Simulation summary

Formula	Symmetry	Method	Modulus of rigidity [GPa]	Young's modulus of elasticity [GPa]	measured
Al2O2ClF	P21/m	r²SCAN+rVV10	34	86	-
BiGa₃Ni₂	R-3m, no. 166	DFT (r2SCAN)	21	54	-
PtAgCsTe₂	P2/m, no. 10	DFT (r2SCAN)	12	31	-
VTiO₂	R-3m, no. 166	DFT-PBE	65	174	-
D019 Ni₃Zr	P6₃/mmc, no. 194	DFT-PBE	71	186	-
eitelite Na₂MgC₂O₆	-	r²SCAN+rVV10	43	110	-
U₂PbO₄Cl₄	P2₁/m, no. 11	r²SCAN+rVV10	26	65	-
L12 ZrPt3	Pm-3m	DFT-PBE	103.6	269	-
U₂CsO₆Cl	Cmmm, no. 65	DFT (r2SCAN)	12	31	-
Ir₂NiRe₂	I4/mmm, no. 139	DFT (r2SCAN)	160	412	-
Na2UO4	Pbam	DFT (r2SCAN)	36.9	93	-
hexagonal Laves phase Os₂Y	-	DFT (r2SCAN)	49	138	-
Au₆BaAs₂	P4/mmm, no. 123	DFT (r2SCAN)	12	35	-
GdNi2Al3	P6/mmm	DFT (r2SCAN)	79.5	196	-
Au₂LaCaGe₂	P-3m1, no. 164	DFT (r2SCAN)	35	91	-
hexagonal ReB₂	-	DFT (r2SCAN)	291	686	shear modulus 273 GPa (hexagonal ReB2 type, 295 K, resonant ultrasound spectroscopy), Young's modulus 661 GPa (hexagonal ReB2 type, 295 K, resonant ultrasound spectroscopy)